* wulfenite (PbMoO4) [I41/a]: DFT-PBEsol volume 14.7 Å³ per atom [expt.: volume 14.88 Å³/atom (diffraction)]
* Pt$_{2}$PdSi [#69]: r2SCAN+SOC volume 14.5 Å³ per atom
* ZrCu2Sn2 [I4/mmm]: DFT-HSE06 volume 19.0 Å³ per atom
* In$_{2}$Al$_{2}$Sb$_{3}$As [#115]: DFT-PBEsol volume 30.1 Å³ per atom
* Pt$_{3}$Pd$_{6}$TlCd$_{2}$ [#12]: SOGGA volume 15.6 Å³ per atom
* zincblende zinc(II) selenide [#216], external pressure of 1 GPa: DFT-r2SCAN volume 22.4 Å³ per atom [expt.: ZnSe (F-43m) at ambient pressure: volume 22.76 Å³/atom (diffraction)]
* RhAs$_{2}$ (rhodium diarsenide) [#14]: DFT (LDA) volume 16.9 Å³ per atom
* Pd$_{2}$InF$_{8}$ [#12], +1% uniaxial deformation along [010]: DFT (LDA) volume 12.4 Å³ per atom
* Ta2NbRu [P4/mmm], -0.75% biaxial strain in the (100) plane: PET-OMAD-S (machine-learned potential) volume 16.3 Å³ per atom
* Pt2Pd2Zn [Immm]: HSE12 volume 14.7 Å³ per atom
* HgWO$_{4}$ (mercury(II) tungstate) [#15]: CHGNet 0.3.0 (machine-learned potential) volume 14.5 Å³ per atom [expt.: volume 13.47 Å³/atom (295 K, diffraction)]
* LaInF$_{6}$ [#225], +2% biaxial strain parallel to (001): vdW-DF3-opt1 volume 22.0 Å³ per atom
* δ-Ni$_{2}$Al$_{3}$: DFT-HSE06 volume 13.5 Å³ per atom
* Sr$_{2}$AuAs [#225]: SOGGA volume 26.2 Å³ per atom
* AgGa2PSe2 [I-4m2]: DFT-r2SCAN volume 23.2 Å³ per atom
* TaRu$_{2}$Sb [#123]: DFT-PBEsol volume 15.9 Å³ per atom
* LaOsSi$_{3}$ [#107], -2% biaxial strain parallel to (001): DFT-r2SCAN volume 17.9 Å³ per atom
* Hg$_{4}$Si$_{3}$GeTe$_{4}$ [#156]: rVV10 volume 28.7 Å³ per atom
* MgZnO2 [C2/m]: DFT-PBEsol volume 9.5 Å³ per atom
* InGa$_{3}$NP$_{2}$As [#25], -3% biaxial strain parallel to (001): DFT-r2SCAN volume 18.9 Å³ per atom
* LiZrPtIn [#216], +1% biaxial strain parallel to (001): DFT-r2SCAN volume 17.4 Å³ per atom
* Mg$_{2}$RhAl$_{3}$ [#166]: BEEF-vdW volume 17.0 Å³ per atom
* LuAsTe [#129]: BEEF-vdW volume 24.7 Å³ per atom
* WRuPtNi [#47]: DFT-r2SCAN volume 13.7 Å³ per atom